DFT results

CaAgAs [P63mc] by DFT-PBEsol => bulk modulus 59 GPa
potassium tetratitanate [C2/m], +2.4% uniaxial deformation along [010], cell otherwise fixed by DFT-HSE06 => mean distance to the nearest neighbour 1.949 Å, shortest distance from K to its first shell of neighbours 2.721 Å, longest distance from K to its first shell of neighbours 3.589 Å
Ca4SnGeSe6 [C2/m] by SevenNet-l3i5 (machine-learned potential) (remark: without LO-TO splitting) => highest zone-center phonon frequency 202 cm-1
RuGa2Al6 [P-62m] by DFT-PBEsol => formation energy -0.22 eV/atom
C10H6F6N2O2 [P-1] by HSE06+D3(BJ) => calculated smallest direct gap 4.077 eV
Sr2MgTe3 [P-3m1], P3m1 ordered phase, 33% dissimilar pairs by DFT-HSE06 => lattice constant a 4.544 Å, lattice constant c 11.21 Å, density 4.825 g/cm³, mean distance to the nearest neighbour 3.178 Å
Ga6AlInAs7Sb [Cm], ε_[001] = -1%, uniaxial by DFT-PBEsol => energy relative to the unstrained cell 0.780 meV/atom, uniaxial stress, positive in tension -0.994 GPa
sodium yttrium oxide [R-3m] by MVS (remark: doubtful) => hole mass (harmonic mean over directions) 1.173 m_e
PtIn3 [I4/mmm] by vdW-DF-cx => lowest optical phonon at the zone centre (negative if imaginary) 22.37 cm⁻¹
C12H4N2O2 [P-1] by r²SCAN+D3(BJ) (remark: doubtful: the gap is so narrow that the bands may be inverted) => hole mass (harmonic mean over directions) 3.139 m_e
Pb2CdSnSe4 [Cmmm] by rMS-RPBEl => reflectance at 589 nm 50.83 %, refractive index at 589 nm 4.977, extinction coefficient at 589 nm 2.182, refractive index at 193 nm 1.057, extinction coefficient at 193 nm 1.464
NaAlS2 [R3m] by DFT-HSE06 => calculated band gap 3.45 eV
C21H12OTe2 [P2/c] by r²SCAN+rVV10 (remark: doubtful: the cells may differ in a second way, such as a distortion that only some of them made, so their differences needn't come from the stated change) => calculated smallest direct gap 0.817 eV
PbSi4C5 [Cm] by GFN1-xTB (tight binding) => calculated band gap 1.77 eV
cubic potassium tantalate, (110) biaxial strain, ε_∥ = +2%, ε_⊥ = 0 by LMBJ (remark: doubtful) => hole mass (harmonic mean over directions) 1.828 m_e
Y6ScGaN8 [P2/m] by revTPSS => volume 13.7 Å³/atom
aluminum monoxide [Imm2], (010) biaxial strain, ε_∥ = -3%, ε_⊥ = 0 by DFT-HSE06 => mean distance to the nearest neighbour 1.778 Å, shortest distance from Al to its first shell of neighbours 1.778 Å, longest distance from Al to its first shell of neighbours 1.780 Å
C15 ZrCo2 [Fd-3m], +1.5% (001) biaxial strain by DFT (LDA) => volume 12.9 Å³/atom; vs experiment: unstrained ZrCo2 (Fd-3m): volume 13.89 Å³/atom (diffraction)
Hf2ScN [P63/mmc] by DFT-r2SCAN => density of states within about 0.2 eV of the Fermi level 0.849 states/eV per atom
Os4O5 [Cmcm] by DFT-PBEsol (remark: without LO-TO splitting) => highest zone-center phonon frequency 927 cm-1
cadmium germanium phosphide [Amm2] by PET-OMAD-S (machine-learned potential) => formation energy 0.02 eV/atom; vs experiment: CdGeP2 (I-42d): formation enthalpy -97.2 kJ/mol, or -0.252 eV/atom
Ba2FePbO6 [Fm-3m], pressure: 12 GPa by DFT-HSE06 (remark: not the ground state) => net magnetic moment 0.40 μB/atom
Gd2Zn2In [P4/mbm] by MACE-MPA-0 (machine-learned potential) => formation energy -0.43 eV/atom
Rb2LaInTe4 [P2/m] by DFT-r2SCAN (remark: doubtful) => mean electron effective mass 0.16 m_e